Simulation summary

Within hybrid DFT (HSE06), rock-salt strontium oxide is found to have a calculated least direct gap of 4.89 eV. In the lab, SrO (Fm-3m) shows a smallest direct gap of 5.79 eV (NaCl structure, 2 K, at X).
tetragonal AlBCu2S4 (I-4, No. 82) was studied in DFT (r2SCAN), where its calculated least direct gap equals 2.15 eV.
Within hybrid DFT (HSE06), wolframite nickel tungstate is found to have a calculated least direct gap of 4.06 eV. When NiWO4 (P2/c) is measured, the smallest direct gap is 3.0 eV (nanostructure, UV-Vis-NIR absorbance).
Within hybrid DFT (HSE06), tetragonal zirconia is found to have a calculated least direct gap of 5.80 eV and a calculated band gap with spin-orbit coupling of 5.71 eV. In experiments on ZrO2 (P42/nmc), the band gap is 5.8 eV (tetragonal). In experiments on ZrO2 (tetragonal, P42/nmc), the smallest direct gap is 5.87 eV (film, nanostructure, 5 nm layers in Al2O3 nanolaminate, Al2O3 absorption subtracted, optical transmission and reflection).
Within r²SCAN+rVV10, triclinic Ge3O8Sr2 (P-1, No. 2) is found to have a calculated least direct gap of 4.09 eV.
monazite-type strontium selenate was studied in DFT (r2SCAN), where its calculated least direct gap equals 4.68 eV.
chalcopyrite lithium gallium selenide was studied in DFT (r2SCAN), where its calculated least direct gap equals 2.70 eV. Experimentally, LiGaSe2 (I-42d) has a band gap of 3.3 eV (powder, diffuse reflectance).
Within hybrid DFT (HSE06), rhombohedral O6ScY3 (R-3, No. 148) is found to have a calculated least direct gap of 6.22 eV.
Within r²SCANh, Ca3CdO4 (Cmmm) is found to have a calculated least direct gap of 4.41 eV, a calculated band gap with spin-orbit coupling of 4.13 eV, a density of 4.57 g/cm³ and an energy above competing phases of 1 meV/atom.
orthorhombic Hg2S3Zn (Cmc21, No. 36) was studied in DFT (r2SCAN), where its calculated least direct gap equals 0.63 eV.
Within hybrid DFT (HSE06), monoclinic Cu2Se2SnTe2Zn (C2, No. 5) is found to have a calculated least direct gap of 0.56 eV.
Within HSE06+D3, chalcopyrite Ga2AsP (I-42d) is found to have a calculated least direct gap of 2.07 eV, a density of 4.89 g/cm³ and an energy above competing phases of 5 meV/atom. Experimentally, GaP0.5As0.5 (alloy, F-43m) has a smallest direct gap of 2.04 eV (polycrystal, 1e+17 carriers per cm³, 300 K, electroreflectance).
CuTaO3 (C2/m) was studied in hybrid DFT (HSE06), where its calculated least direct gap equals 2.93 eV and its calculated band gap with spin-orbit coupling equals 2.85 eV. Experiment gives CuTaO3 (R-3c) a band gap of 2.23 eV (powder, diffuse reflectance).
Within hybrid DFT (HSE06), monoclinic HfO4Sn (P2/c, No. 13) is found to have a calculated least direct gap of 5.31 eV, a density of 8.29 g/cm³ and an energy above competing phases of 28 meV/atom.
Within hybrid DFT (HSE06), Lu2SiO5 (P21/c) is found to have a calculated least direct gap of 6.67 eV and a calculated band gap with spin-orbit coupling of 6.34 eV. Experimentally, Lu2SiO5 (C2/c) has an optical gap of 6.6 eV (8 K).
monoclinic Li4Mn3O16Ti5 (Cm, No. 8) was studied in r²SCAN+U, where its calculated least direct gap equals 0.59 eV.